Simulation summary

Within PET-OMat-S (machine-learned potential), Ni3CuAl4 in P4/mmm, no. 123 (+1.5% strain applied along the [001] axis) is found to have an energy relative to the unstrained structure of 0.735 meV per atom and a uniaxial tensile stress (negative in compression) of 1.190 GPa.
K2BrI in P4/mmm, no. 123 was studied in PET-OMAD-S (machine-learned potential), where its lowest zone-center optical phonon frequency (negative if imaginary) equals 32.56 cm⁻¹.
CoNiSi4 in R-3m (+3% biaxial strain in the (0001) plane) was studied in DFT-PBEsol (remark: doubtful), where its relative change in the (0001) interplanar spacing equals -1.730 %.
Within DFT-PBE, A15 Ti3Ir in Pm-3n (-2% biaxial strain in the (111) plane) is found to have an average volume per atom of 16 Å³ per atom. In experiments on unstrained Ti3Ir (Pm-3n), the volume is 15.71 Å³/atom (diffraction).
BiTe in P-3m1 was studied in PBE+D3(BJ), where its average volume per atom equals 33 Å³ per atom. In experiments on it, the volume is 33.89 Å³/atom (diffraction).
beta-BiI in C2/m was studied in rev-vdW-DF2, where its me* equals 0.17 m_e. Experiment gives it an electron mass of 0.15 m_e (2.6e+18 carriers per cm³, in the basal plane, Shubnikov-de Haas cyclotron mass).
Within DFT-PBE, rubidium hexafluoroarsenate(V) in R-3, no. 148 (under uniaxial strain of -2.4% in the [0001] direction, other dimensions fixed) is found to have a mean NN distance of 1.928 angstrom, a min. Rb–1NN distance of 2.995 angstrom and a maximum first-shell Rb–neighbour separation r_max of 2.995 angstrom.
ZrSiC2 in P6_3mc, no. 186 (-2.25% strain applied along the [0001] axis) was studied in r²SCAN+D3(BJ) (remark: doubtful), where its total (electronic + ionic) dielectric constant equals 17.
TaNb2N3 in Cm, no. 8 was studied in PET-MAD-S 1.6 (machine-learned potential), where its average volume per atom equals 11 Å³ per atom.
Within DFT-PBE, CrGeO4 in Cmmm, no. 65 is found to have a maximum spin magnetic moment on a single atom of 1.739 μB.
Within DFT-r2SCAN, BC8 carbon is found to have a hole effective mass (harmonic mean over directions) of 0.452 m_e. Experiment gives C (diamond, Fd-3m) a hole mass of 1.1 m_e (single crystal, effective mass from Hall data, natural p-type, Hall measurements).
PdPt2Ni3Si6 in P4mm, no. 99 was studied in DFT-PBEsol, where its calculated E_gap equals 0.0 eV.
Within MACE-MPA-0+D3(BJ) (machine-learned potential), BiSbSeTe2 in P2/m is found to have an average volume per atom of 31 Å³ per atom.
Within LAK, HfVN2 in P4/mmm (spins ferromagnetic) (remark: doubtful) is found to have a ΔHf of -1.6 eV atom⁻¹.
A sheet of LiBiCl4 was studied in DFT-PBE, where its VBM depth below vacuum equals 7.2 eV.
RbLiSr2Cl6 in P4/mmm (at 3 GPa) was studied in DFT-PBEsol, where its calculated E_gap equals 4.0 eV.
Within DFT-PBEsol, Ta5NbC6 in Pmmm, no. 47 is found to have an average volume per atom of 11 Å³ per atom.
Rh4CoAl3 in P3m1, no. 156 was studied in LDA (VWN), where its magnetic moment equals 0.1 Bohr magnetons per atom.
Mn2P2S3Se3 in R3, no. 146 was studied in SCAN, where its magnetic moment equals 0.0 Bohr magnetons per atom.
Within DFT-PBEsol, CsKPtF6 in F-43m, no. 216 (under uniaxial strain of +3% in the [111] direction, other dimensions fixed) is found to have an energy relative to the unstrained structure of -0.195 meV per atom and a uniaxial tensile stress (negative in compression) of 0.329 GPa.
TaIr2WO8 in Cmm2, no. 35 was studied in PET-OMAD-S (machine-learned potential) (remark: doubtful: it relaxed to a cell whose proportions differ from the given one's by over 8%), where its arithmetic mean of the Voigt and Reuss shear moduli equals 93.26 GPa, its polycrystalline Young's modulus (Hill) equals 250.3 GPa, its ν_VRH equals 0.342, its aggregate compressional wave velocity VP equals 5.966 km/s, its transverse elastic wave velocity in the polycrystal equals 2.922 km/s and its θD^el equals 437.8 K.
A sheet of MoSeTe (in-plane εxx = εyy = +3%) was studied in DFT-PBEsol, where its mean NN distance equals 2.631 angstrom, its thickness d from the bottommost to the topmost atom equals 4.098 angstrom, its min. Se–1NN distance equals 2.592 angstrom and its maximum first-shell Se–neighbour separation r_max equals 2.653 angstrom.
Within PBE+U, CaCr2F8 in I422 is found to have an average volume per atom of 13 Å³ per atom.
cadmium(II) carbonate in R-3c, no. 167 (same cell size and shape as MgCO3) was studied in HSE06@PBE, where its calculated smallest valence-to-conduction band gap at the same k-point equals 6.298 eV.
TiZrC2 in P6_3mc, no. 186 was studied in DFT (LDA), where its calculated smallest valence-to-conduction band gap at the same k-point equals 0.502 eV.
In2AlP2As in Cm, no. 8 was studied in DFT-r2SCAN, where its me* equals 0.11 m_e.
Within DFT-PBE, Ti2Pt2SiGe in P-4m2, no. 115 (-1.6% (001) biaxial strain) is found to have a hole effective mass (harmonic mean over directions) of 0.691 m_e, an energy relative to the unstrained structure of 5.378 meV per atom and an average in-plane normal stress (+ tensile, − compressive) of -3.020 GPa.
RuCuAl2 in P4/mmm was studied in DFT-PBE, where its density of electronic states g(E) within roughly 0.2 eV on either side of the Fermi level equals 0.298 states/eV per atom and its average Fermi velocity equals 6.666 10⁵ m/s.
Ta2Ru3Al3 in Pmmm was studied in DFT-PBE, where its average volume per atom equals 15 Å³ per atom.
Within LAK, HfZr3Si2Ge2 in Pm, no. 6 is found to have an average volume per atom of 19 Å³ per atom.
Within DFT (LDA), CoAgCu2 in Cmmm, no. 65 is found to have a calculated E_gap of 0.0 eV.
Within DFT-r2SCAN, Pd3AgCuIn in P-6m2 (at 2.5 GPa) is found to have a calculated E_gap of 0.0 eV.